Calculated properties

formula  space group  case  theory  remark  top optical phonon [cm-1]  observed
monoclinic ordered Sn₀.₅GeSi₁.₅N₄  C2  -  SevenNet-0 (machine-learned potential)  without LO-TO splitting  918  -
cassiterite (SnO₂)  -  under biaxial strain of +3% in the (001) plane  DFT (PBE)  without LO-TO splitting  656  unstrained SnO2 (rutile, P42/mnm): highest zone-centre phonon = 782 cm⁻¹ (single crystal, B2g)
tetragonal KCdSb  P4/nmm  -  WC  without LO-TO splitting  144  -
trigonal HfSeS  P3̄m1  under biaxial strain of +1.5% in the (0001) plane  r²SCAN+rVV10  without LO-TO splitting  315  -
tetragonal ordered In₀.₄Ga₀.₆As  I4̄m2  uniaxial [110] strain of +2.25%  MACE-MPA-0 (machine-learned potential)  without LO-TO splitting  241  unstrained In0.4Ga0.6As (alloy, F-43m): highest zone-centre phonon = 260 cm⁻¹ (far-infrared reflectivity)
trigonal ordered Si₀.₅Ge₀.₂₅Sn₀.₂₅  P3m1  uniaxial strain ∥ [11̄00]: -2.25%, transverse dimensions constant  GFN1-xTB (tight binding)  without LO-TO splitting  461  -
delafossite CuInO₂  R3̄m  -  DFT (r2SCAN)  without LO-TO splitting  669  highest zone-centre phonon = 678 cm⁻¹ (3-layer polytype, powder, Raman)
zinc-blende SiGe  F-43m  -  GFN1-xTB (tight binding)  without LO-TO splitting  332  Si0.5Ge0.5 (diamond-type random alloy, Fd-3m): highest zone-centre phonon = 490 cm⁻¹ (film, 300 K, Raman scattering)
monoclinic ordered Hg₀.₁₂₅Zn₀.₈₇₅Se₀.₁₂₅Te₀.₈₇₅  Pm  -  Stillinger-Weber (force field)  without LO-TO splitting  296  -
cubic Li₃Ag  Fm3̄m  under biaxial strain of +0.8% in the (001) plane  BLYP  without LO-TO splitting  358  -
orthorhombic RuNiCo  Imm2  -  PET-OMat-S (machine-learned potential)  without LO-TO splitting  266  -
GeSe  -  sheet, biaxially strained in plane by +3%  PET-OMat-S (machine-learned potential)  doubtful: it relaxed to a cell whose proportions differ from the given one's by over 8%; without LO-TO splitting  237  -
anatase TiO2  I41/amd  +2% biaxial strain in the (001) plane  DFT (r2SCAN)  without LO-TO splitting  585  unstrained TiO2 (anatase, I41/amd): highest zone-centre phonon = 639 cm⁻¹ (powder, Raman)
trigonal GaAl₂N₂As  P3m1  -  DFT (PBEsol)  without LO-TO splitting  622  -
B4 MgO  -  under biaxial strain of -1.5% in the (112̄0) plane  rigid-ion Morse (force field)  without LO-TO splitting  613  unstrained MgO (rocksalt, Fm-3m): highest zone-centre phonon = 396.5 cm⁻¹ (single crystal, 295 K, infrared reflectance)
orthorhombic ZnPb  Pmma  -  DFT (r2SCAN)  without LO-TO splitting  169  -
Co2Ag  P4/mmm  -  MACE-MPA-0 (machine-learned potential)  without LO-TO splitting  256  -
Sc2GaN3  Immm  +3.6% uniaxial strain along [100]  DFT (PBEsol)  without LO-TO splitting  559  -
NbAs  I41md  -  DFT (PBE)  without LO-TO splitting  260  highest zone-centre phonon = 268 cm⁻¹ (at room temperature, by Raman spectroscopy, on a single crystal)
GeSe2  -  sheet, +3.2% biaxial strain in its plane  PBE+D3(BJ)  without LO-TO splitting  284  -
monoclinic ordered In₀.₅Ga₀.₂₅Al₀.₂₅Sb  Cm  -  PET-MAD-S 1.6 (machine-learned potential)  without LO-TO splitting  307  -
tetragonal GeSi₂C₃  I4̄m2  lattice parameters set to PbSi₂C₃ values  DFT (PBEsol)  without LO-TO splitting  717  -
monoclinic Na₂CO₃  -  under biaxial strain of +1.5% in the (001) plane  DFT (r2SCAN)  without LO-TO splitting  1446  Na2CO3 (C2/m): highest zone-centre phonon = 1425 cm⁻¹ (film, 80 K, infrared absorption)
PbHgSe2  -  sheet  DFT (PBEsol)  without LO-TO splitting  168  -